First-principles data

Task: estimate the PBE result for AuCu3OS in R3m, #160 (remark: doubtful).
Answer: lattice parameter a 6.561 Å, cell length c 8.488 Å and average of the 2 shortest interatomic distances from the Au site 2.190 Å

Q: What does PBEsol give for Hg3SSeTe in P3m1 (remark: without LO-TO splitting)?
A: The highest optical phonon frequency at Γ is 258 1/cm.

Task: estimate the PBEsol result for MnSnSe3 in R3, #146 (-1% axial strain in the [0001] direction).
Answer: DOS within ~0.2 eV of E_F 0.409 states/eV per atom, DOS spin polarization near E_F 11.51 % and largest local magnetic moment (spin contribution) 3.854 μ_B

Task: estimate the PBEsol result for BiScO3 in Pnma, #62 (+1.5% axial strain in the [100] direction).
Answer: lattice parameter a 5.930 Å, b-axis length 7.965 Å, cell length c 5.509 Å, density 7.707 g cm⁻³, mean nearest-neighbor separation 2.141 Å and smallest first-neighbour distance of scandium 2.103 Å

Task: estimate the PBEsol result for NaS in Pm-3m, #221 (under an applied pressure of 6 GPa) (remark: doubtful: it includes the strain energy of another functional's geometry).
Answer: H − H(P63/mmc) 270.1 meV per atom

Q: What does PBE+D3(BJ) give for RbCuO in I4/mmm (on the lattice of KCuO)?
A: The computed minimum direct band gap is 1.212 eV.

In experiments on VS (hexagonal, P63/mmc), the density is 4.89 g/cm³ (theoretical density).
Task: estimate the PBEsol result for VS in Fm-3m, #225 (remark: not the ground state).
Answer: density 4.931 g cm⁻³, mean nearest-neighbor separation 2.409 Å, lattice parameter a 4.817 Å and average of the 6 shortest interatomic distances from the S site 2.409 Å

Experiment gives unstrained AgCrSe2 (R3m) a = 3.68, c = 21.217 Å (powder X-ray diffraction).
Q: What does PBE give for AgCrSe2 in R3m, #160 (under biaxial strain of +3% in the (11-20) plane)?
A: The lattice parameter a is 3.813 Å, the cell length c is 21.71 Å, the density is 5.963 g cm⁻³, the mean nearest-neighbor separation is 2.565 Å, the smallest first-neighbour distance of chromium is 2.537 Å and the distance from Cr to its farthest first-shell neighbor is 2.625 Å.

As measured, unstrained LaBr3 (P63/m) has an optical gap of 5.4 eV (10 K, synchrotron luminescence excitation spectra).
Task: estimate the vdW-DF2 result for hexagonal LaBr3 (ε_biax = +2.4% in the (0001) plane, all other strains zero).
Answer: computed energy gap 2.44 eV

Q: What does PBEsol give for Ga2ScBN4 in P-6m2, #187?
A: The DOS within ~0.2 eV of E_F is 0.199 states/eV per atom.

Q: What does mBJ give for MgCd2Se3 in P21, #4?
A: The harmonic mean of the directional hole effective masses is 0.594 m0.

Q: What does PBE+D3(BJ) give for Cu2BiSbO4 in P21/m, #11?
A: The V/N is 14.2 Å³/atom.